{"formula": "Mg2ScPt9", "sg": "R-3m", "xc": "MACE-MPA-0 (machine-learned potential)", "elastic constant C44 [GPa]": 6.51, "Voigt-Reuss-Hill Poisson ratio ν_VRH": 0.425}
{"formula": "MnPd2In", "sg": "Fm-3m", "case": "+2% biaxial strain parallel to (001)", "xc": "DFT (LDA)", "net magnetic moment μ [μB per atom]": 1.0}
{"formula": "C5N4", "sg": "R3c", "case": "at 2 GPa", "xc": "HSE06+BSE", "ground-state direct-exciton binding energy [eV]": 2.192, "optical gap (lowest bright exciton) [eV]": 5.848, "n_BSE(589 nm)": 1.729}
{"formula": "La2AsTe", "sg": "P63/mmc", "xc": "MACE-MPA-0 (machine-learned potential)", "isotropic shear modulus μ (Hill approximation) [GPa]": 30.31, "aggregate Young's modulus Y (VRH) [GPa]": 76.76, "elastic constant C11 [GPa]": 85.51, "elastic constant C12 [GPa]": 34.67, "elastic constant C13 [GPa]": 40.76, "elastic constant C33 [GPa]": 90.13}
{"formula": "CrCu2ZnN", "sg": "P4/mmm", "xc": "DFT-PBEsol", "bulk modulus [GPa]": 162}
{"formula": "YHI2", "sg": "P63/mmc", "xc": "HSE06+D3(BJ)", "remark": "doubtful: it includes the strain energy of another functional's geometry", "formation energy [eV per atom]": -1.7}
{"formula": "ScAlTe3", "sg": "Cmc21", "xc": "r2SCAN+D3(BJ)", "directional harmonic mean hole mass ⟨1/mh*⟩⁻¹ [m_0]": 0.338}
{"formula": "beta-TeO2", "sg": "Pbca", "case": "-1.5% biaxial strain in the (001) plane", "xc": "HSE06+D3", "calculated band gap Eg [eV]": 3.4, "lab value": "unstrained TeO2 (Pbca): optical gap = 3.7 eV (optical absorption)"}
{"formula": "Co2Pd2Mn", "sg": "I4mm", "xc": "HISS", "density of states N(E) averaged over approximately EF ± 0.2 eV [states/eV per atom]": 0.336, "spin polarization around the Fermi energy [%]": -45.79, "maximum spin magnetic moment on a single atom [μB]": 4.104}
{"formula": "TaPb2", "sg": "Fddd", "case": "+3% axial strain in the [010] direction", "xc": "DFT-PBEsol", "density of states N(E) averaged over approximately EF ± 0.4 eV [states/eV per atom]": 0.550, "elastic strain energy [meV atom⁻¹]": 8.016, "stress along the uniaxial loading direction (positive for tension) [GPa]": 3.337}
{"formula": "Cs2CuIrI6", "sg": "Fm-3m", "xc": "MACE-MPA-0 (machine-learned potential)", "volume per atom [A^3/atom]": 37}
{"formula": "AlInSi2Te6", "sg": "P312", "xc": "rev-vdW-DF2", "remark": "doubtful: two programs disagree under rev-vdW-DF2", "directional harmonic mean hole mass ⟨1/mh*⟩⁻¹ [m_0]": 0.483}
{"formula": "Zn2CuGaSe4", "sg": "Amm2", "xc": "MACE-MPA-0 (machine-learned potential)", "isotropic shear modulus μ (Hill approximation) [GPa]": 21.51, "aggregate Young's modulus Y (VRH) [GPa]": 56.73, "Voigt-Reuss-Hill Poisson ratio ν_VRH": 0.319, "polycrystalline longitudinal elastic wave velocity vl [km s⁻¹]": 3.959, "shear sound speed (polycrystalline) [km s⁻¹]": 2.042, "Debye temperature ΘD from the average sound velocity [K]": 238.2}
{"formula": "La2TiN2Se2", "sg": "I4/mmm", "xc": "PET-OMat-S+D3(BJ) (machine-learned potential)", "elastic constant C44 [GPa]": 42.79, "Voigt-Reuss-Hill Poisson ratio ν_VRH": 0.250, "polycrystalline longitudinal elastic wave velocity vl [km s⁻¹]": 5.280, "shear sound speed (polycrystalline) [km s⁻¹]": 3.046, "Debye temperature ΘD from the average sound velocity [K]": 382.5}
{"formula": "PdNb2S6", "sg": "C2/m", "case": "-1% uniaxial strain along [010]", "xc": "r2SCAN+D3(BJ)", "length of lattice vector a [Å]": 11.83, "cell length b [Å]": 3.243, "unit-cell edge length c [Å]": 9.958, "density ρ [g cm⁻³]": 4.669, "average nearest-neighbor distance [Å]": 2.398, "shortest Pd–neighbor distance in the first coordination shell [Å]": 2.330}
{"formula": "TaMnSe5", "sg": "P21/m", "xc": "PBEsol+DMFT", "remark": "not the ground state", "largest long-lived d-shell local moment in the paramagnetic state [μB]": 3.658, "max. instantaneous d moment [μB]": 3.814}
{"formula": "Cd2Hg4S3Se3", "sg": "Cm", "xc": "Stillinger-Weber (force field)", "lowest zone-centre optic mode frequency (negative when imaginary) [cm⁻¹]": 49.85}
{"formula": "WP2", "sg": "Cmc21", "xc": "PBEsol+SOC", "calculated band gap Eg [eV]": 0.0, "lab value": "band gap = 0 eV (a metal, no gap)"}
{"formula": "Ta2WCo5", "sg": "Pmmm", "case": "under 8 GPa", "xc": "DFT-PBEsol", "calculated band gap Eg [eV]": 0.0}
{"formula": "Ti2V2C3N", "sg": "R-3m", "xc": "PET-MAD-S 1.6 (machine-learned potential)", "isotropic shear modulus μ (Hill approximation) [GPa]": 165.4, "aggregate Young's modulus Y (VRH) [GPa]": 404.7, "elastic constant C11 [GPa]": 454.7, "elastic constant C12 [GPa]": 121.4, "elastic constant C13 [GPa]": 157.4, "elastic constant C33 [GPa]": 413.3, "lab value": "Ti2V2C3N (alloy, Fm-3m): Young's modulus = 450 GPa (sound velocity)"}
{"formula": "BeCd5Te6", "sg": "P3m1", "xc": "hybrid DFT (HSE06)", "calculated band gap Eg [eV]": 1.7}
{"formula": "TiHfCN", "sg": "R3m", "xc": "SCAN", "volume per atom [A^3/atom]": 11}
{"formula": "C12H14N4O6Zn", "sg": "P-1", "case": "at 2 GPa", "xc": "rVV10", "remark": "without LO-TO splitting", "highest-frequency Γ mode without LO–TO splitting [cm⁻¹]": 3267}
{"formula": "Au5AgSb", "sg": "P4/mmm", "case": "-4.5% biaxial strain in the (100) plane", "xc": "PBEsol+SOC", "calculated band gap Eg [eV]": 0.0}